First-principles data

crystal & space group & system & method & remark & calculated E$_g$^dir [eV] & measured \\
\hline
ZnSiO$_3$ & Ibam, orthorhombic & C2/c starting geometry & r²SCAN & - & 4.180 & - \\
trigonal Se & P3$_2$21, trigonal & uniaxial strain ε = +2% along [0001] & HSE06@PBE & - & 0.791 & unstrained Se (P3221): smallest direct gap 1.95 eV (at an unstated temperature) \\
In$_3$GaSe$_3$S & P3m1, trigonal & under biaxial strain of +1% in the (0001) plane & HSE & - & 0.961 & - \\
AuBiCl$_4$ & C2/m, monoclinic & - & PBEsol0 & - & 2.418 & - \\
moganite (SiO$_2$) & C2/c, monoclinic & uniaxial strain ε = +2% along [001] & LDA & - & 5.863 & unstrained SiO2 (P42/mnm): optical gap 8.75 eV (single crystal, 290 K, optical absorption threshold) \\
ZnSiN$_2$ & P3m1, trigonal & at p = 3 GPa & HSE06@PBE & - & 2.163 & - \\
Hf$_3$ZrO$_8$ & P-4m2, tetragonal & - & HSE06@PBE & - & 6.423 & - \\
CdCl$_2$ & P-4m2, tetragonal & - & PBE0@PBE & - & 5.014 & CdCl2 (R-3m): band gap 6.4 eV (single crystal, near-normal-incidence reflectance) \\
TiGeO$_4$ & Cmmm, orthorhombic & - & HSEsol & - & 2.793 & - \\
Li5AgTe3 & P-62m & - & HSE06@PBE & - & 1.321 & - \\
Ba$_2$SnTiO$_6$ & Fm-3m, cubic & - & HSE & - & 4.254 & - \\
WMo$_3$Te$_8$ & P-6m2, hexagonal & - & SCAN & - & 1.042 & - \\
MgCd$_2$SSe$_2$ & P-3m1, trigonal & - & r2SCANh & - & 2.144 & - \\
MgPbSSe & R3m & - & GW (G0W0@PBE) & - & 1.700 & - \\
ZrS$_2$ & - & two-dimensional structure, +2% in-plane biaxial strain & HSE06@PBE & - & 2.926 & - \\
SnGeSeTe & P4mm, tetragonal & uniaxial strain ε = +3% along [100] & PBE0 & doubtful: the step to a band edge, which was taken from another method's bands, may not hold here & 0.856 & - \\
half-Heusler HfNiSi & - & uniaxial strain ε = +0.75% along [001] & GW (G0W0@PBEsol) & - & 1.790 & - \\
CaGeO$_3$ & Pnma, orthorhombic & using the CaHfO$_3$ cell parameters & GGA-PBE & - & 1.283 & - \\
Pb2AlTaO6 & P4/mmm & - & PBE0 & - & 3.270 & - \\
HfO$_2$ & P4$_2$/nmc, tetragonal & - & GW (G0W0@LDA) & - & 6.650 & HfO2 (monoclinic, P21/c): smallest direct gap 5.61 eV (powder, 300 K, diffuse reflectance) \\
wurtzite GaN & P6$_3$mc, hexagonal & - & r2SCANh & - & 3.073 & band gap 3.42 eV (wurtzite) \\
TlKPb2I6 & P4/mmm & on the lattice of CsKPb2I6 & GGA-PBE & - & 1.212 & - \\
WMo$_3$S$_7$Se & P3m1, trigonal & - & r2SCAN+rVV10 & - & 1.190 & - \\
Al4P2AsSb & Pmm2 & - & HSE06@PBE & - & 1.348 & - \\